r²SCAN predicts that the RuIr5Ga4 (101) surface [No. 123] (film 11.2 angstroms in thickness) has a density of states within about 0.2 eV of the Fermi level of 0.574 states/eV per atom.

HSE06 gives ordered Zn0.5Hg0.5S0.75Se0.25 [No. 6] a formation energy of -0.57 eV/atom.

HSE06 gives YbNi2Si2 [No. 69] a density of states within about 0.4 eV of the Fermi level of 0.522 states/eV per atom.

WC predicts that the CaMgIn (100) surface [No. 129] (film 13.4 angstroms in thickness) (remark: doubtful: it includes the strain energy of another functional's geometry) has a surface energy of 0.87 J/m2.

PBEsol predicts that Hf2MoFe3 [No. 166] (remark: not the ground state) has a lattice constant a of 5.045 Å and a lattice constant c of 11.64 Å.

HSE06 predicts that a neutral vacancy on the Zn sublattice in Au10Zn2Bi [No. 2] (pure-element reservoirs, 26-atom supercell) (remark: doubtful: it includes the strain energy of another functional's geometry) has a formation energy of 0.93 eV.

PBEsol gives S on the F site (next to 1 V) in Cs2VF4 [No. 139] (sublattice concentration 1/20) (remark: not the ground state) a substitution energy of 2.96 eV.

evGW@r²SCAN predicts that Bi on the Te site (site 2 of 2) in ordered Mg0.5Cd0.5S0.25Te0.75 [No. 5] (sublattice concentration 1/12) has a theoretical widest gap near the Fermi level of 1.055 eV and a theoretical gap between filled and empty levels of 1.055 eV.

r²SCAN gives In2Al5P4Sb3 [Cm] a lattice constant a of 13.82 Å, a lattice constant b of 4.152 Å, a lattice constant c of 12.46 Å and a β of the conventional cell of 95.92 °.

r²SCAN+rVV10 gives the (10-10) surface of Ca3Ag3As2Sb [P-62m] (12.5 Å film) a surface energy of 1.13 J/m2.

HSE06 predicts that CaAu2Zn5 [No. 71] (remark: doubtful: it includes the strain energy of another functional's geometry) has a formation energy of -0.30 eV/atom.

LDA gives the La3In2Ga (10-10) surface [No. 164] (film 9.4 angstroms in thickness) a work function of 3.32 eV.

HSE03 gives the Nb5Sn (100) surface [No. 65] (film 6.9 angstroms in thickness) a density of states within about 0.2 eV of the Fermi level of 0.886 states/eV per atom.

LDA gives a neutral Cu interstitial defect in In2Al4P5Sb [No. 156] (pure-element reservoirs, 36-atom supercell) (remark: doubtful: it includes the strain energy of another functional's geometry) a formation energy of 1.36 eV.

r²SCAN predicts that Y5SiTe5 [C2/m] has a density of states within about 0.4 eV of the Fermi level of 0.245 states/eV per atom.

r²SCAN predicts that Nb2F5 [No. 229] (remark: doubtful: the average over energy may be far from the value at the Fermi level itself, and can even change the other way) has a density of states within about 0.4 eV of the Fermi level of 0.134 states/eV per atom.

EV93 predicts that the (110) surface of ScAuCuGa [F-43m] (11.2 Å film) has a density of states within about 0.2 eV of the Fermi level of 0.473 states/eV per atom.

LDA gives the Y3Ge2Si2 (001) surface [No. 12] (film 6.7 angstroms in thickness) a work function of 3.06 eV.

HSE06 predicts that a neutral vacancy on the S sublattice (site 2 of 4) in Pb6S4SeTe [No. 8] (pure-element reservoirs, 36-atom supercell) (remark: doubtful: it includes the strain energy of another functional's geometry) has a formation energy of 2.07 eV.

HSE12 predicts that MgV2Cl6 [C2/m] (remark: not the ground state) has a net magnetic moment of 0.67 μB/atom.

r²SCAN+SOC gives a neutral H interstitial defect in Cu8Sb [No. 139] (supercell size: 27 atoms, chemical potential limit: Cu-rich) (remark: doubtful: it includes the strain energy of another functional's geometry) a formation energy of 0.46 eV.

When bulk Cu2SiS3 (Cc) is measured, the band gap is 2.56 eV (powder). HSE06 predicts that the Cu2SiS3 (010) surface [No. 43] (film 11.0 angstroms in thickness) has a theoretical smallest direct gap of 2.430 eV.

r²SCAN gives the Fe2Al (100) surface [No. 139] (film 4.3 angstroms in thickness) a density of states within about 0.2 eV of the Fermi level of 0.450 states/eV per atom, a spin polarisation near the Fermi level of -6.03 % and a largest spin moment on one atom of 3.022 μB.

r²SCAN gives Sb on the Pt site in fct iron platinum (sublattice concentration 1/16) a density of states within about 0.4 eV of the Fermi level of 0.565 states/eV per atom, a spin polarisation near the Fermi level of -54.63 %, a net spin moment of the cell of 54.81 μB and a largest spin moment on one atom of 3.243 μB.